Simulation summary

Q: What does AM05 give for rhombohedral perovskite potassium niobium oxide (+1% uniaxial strain along [1-100]) (remark: doubtful: the cells may differ in a second way, such as a distortion that only some of them made, so their differences needn't come from the stated change)?
A: The strain energy is 0.132 meV per atom and the tension-positive uniaxial stress is 0.519 GPa.

Q: What does PET-OMat-S (machine-learned potential) give for cubic BaPt4Ga (F-43m) (remark: doubtful: the cell is unstable against strain in DFT)?
A: The elastic tensor component C11 is 162.6 GPa, the elastic tensor component C12 is 94.26 GPa and the elastic tensor component C44 is -226.6 GPa.

Q: What does r2SCAN give for alpha-Zn2V2O7 (C2/c) (+3% biaxial strain in the (001) plane, other dimensions held)?
A: The εs is 10.4.
Experiment gives unstrained Zn2V2O7 (C2/c) a static permittivity of 9.67 (polycrystal, microwave dielectric measurement).

Task: estimate the PET-MAD-S 1.6+D3(BJ) (machine-learned potential) result for orthorhombic Al3P2As (Imm2) (+0.5% biaxial strain in the (100) plane).
Answer: strain energy 0.517 meV per atom and half-trace of the in-plane stress tensor (compression negative) 0.802 GPa

Task: estimate the r2SCAN result for tetragonal Cd2SnSiAs4 (I-4).
Answer: unit-cell edge length a 6.025 Å, c-axis length 11.50 Å, ρ 5.339 g/cm3 and mean nearest-neighbour distance 2.471 Å

Q: What does r2SCAN+D3(BJ) give for trigonal MgTe (magnesium telluride) (P-3m1)?
A: The atomic volume is 32.8 Å³/atom.
As measured, MgTe (P63mc) has a volume of 32.42 Å³/atom (diffraction).

Task: estimate the TPSSh result for orthorhombic K2CdTe2 (Ibam).
Answer: calculated Eg 2.67 eV

Task: estimate the LDA result for tetragonal Zn2SiO4 (zinc silicate) (I-42m).
Answer: Debye temperature from elastic wave velocities 400.2 K
As measured, Zn2SiO4 (willemite, R-3) has a Debye temperature of 815 K (298 K, calorimetric, effective value from heat capacity at room temperature).

Task: estimate the PET-MAD-S 1.6 (machine-learned potential) result for BaYPt2 (P4/mmm).
Answer: GH 25.89 GPa, Hill-averaged Young's modulus 68.87 GPa, elastic tensor component C11 105.2 GPa, elastic tensor component C12 48.87 GPa, elastic tensor component C13 43.18 GPa and elastic tensor component C33 127.2 GPa

Task: estimate the SCAN result for rhombohedral Mo2Cr3Fe (R-3m) (at 8 GPa).
Answer: D(E) averaged from about 0.2 eV below to about 0.2 eV above EF 1.258 states/eV per atom

Task: estimate the PBEsol result for trigonal CsInCdBr6 (P312) (remark: doubtful).
Answer: orientationally averaged effective hole mass (harmonic average) 2.328 m0

Task: estimate the rVV10 result for trigonal Ga4Al4TeSe7 (P3m1) (-1% uniaxial strain along [11-20]).
Answer: atomic volume 26.2 Å³/atom

Q: What does rSCAN give for orthorhombic Mo2Sn3Sb (Fmm2) (remark: doubtful: it includes the strain energy of another functional's geometry)?
A: The heat of formation is 0.03 eV/atom.

Q: What does rVV10 give for orthorhombic K2Li4BiAs (Pmm2)?
A: The atomic volume is 26.3 Å³/atom.

Q: What does HSE06+D3(BJ) give for rhombohedral HfSe2 (hafnium diselenide) (R-3m)?
A: The calculated Eg^dir is 2.147 eV.
When HfSe2 (1T, P-3m1) is measured, the smallest direct gap is 2.02 eV (reflectivity).

Task: estimate the PBEsol result for orthorhombic BaSrCo3O5 (Amm2).
Answer: transverse sound velocity vt of the polycrystalline aggregate 3.051 km/s and Debye temperature from elastic wave velocities 426.5 K

Task: estimate the GFN1-xTB (tight binding) result for orthorhombic WSi3C4 (Amm2) (-1.5% biaxial strain in the (001) plane) (remark: without LO-TO splitting).
Answer: highest optical phonon frequency at Γ 766 1/cm

Task: estimate the r2SCAN+D3(BJ) result for monoclinic HfTe2S (P21/m).
Answer: atomic volume 25.3 Å³/atom

Q: What does HSE06+D3(BJ) give for orthorhombic NiAgC4N4 (Cmcm)?
A: The highest spin moment of any atom is 0.585 μ_B.

Q: What does HSEsol give for trigonal KLiCdS2 (P3m1)?
A: The calculated Eg is 2.57 eV.

Task: estimate the MACE-MPA-0 (machine-learned potential) result for orthorhombic Ba3SrZnAu (Pmm2).
Answer: bulk modulus K 19 GPa

Q: What does HSE06 give for orthorhombic Cs2TiSe3 (Cmcm) (+2% biaxial strain in the (010) plane, other dimensions held)?
A: The calculated Eg is 2.02 eV.

Q: What does r2SCAN+SOC give for orthorhombic GaB3Sb4 (Pmm2) (remark: doubtful: the gap is so narrow that the bands may be crossed or inverted)?
A: The calculated Eg is 0.08 eV.

Task: estimate the LDA result for orthorhombic TlHBr (Immm) (remark: doubtful).
Answer: orientationally averaged effective hole mass (harmonic average) 0.518 m0